{"compound": "AsBrMgSe₂", "space_group": "C2/m", "method": "PBEsol", "calculated band gap [eV]": 1.26}
{"compound": "In₂N₄ScY", "space_group": "P4mm", "system": "biaxially strained by +2% in the (001) plane", "method": "MS2", "calculated band gap [eV]": 0.75}
{"compound": "CdHg₃Mg₂Sc₆", "space_group": "Cmmm", "system": "fixed Mg₂CdSc₆Zn₃ cell", "method": "r²SCAN+SOC", "calculated band gap [eV]": 0.00}
{"compound": "La₆MoO₁₂", "space_group": "R3̄", "method": "HSE06", "calculated band gap [eV]": 3.73}
{"compound": "Sn₂S₃ (ditin trisulfide)", "space_group": "C2/m", "method": "TM", "calculated band gap [eV]": 0.00, "expt.": "Sn2S3 (Pnma): band gap = 1.14 eV (powder, optical measurement)"}
{"compound": "Al₂CrZn", "space_group": "I4̄m2", "method": "LAK", "calculated band gap [eV]": 0.00}
{"compound": "Cu₆In₃Nb₂Ta", "space_group": "Cmmm", "method": "HSE06", "calculated band gap [eV]": 0.00}
{"compound": "HgMg₂N₂", "space_group": "C2/m", "method": "r²SCAN+rVV10", "calculated band gap [eV]": 1.32}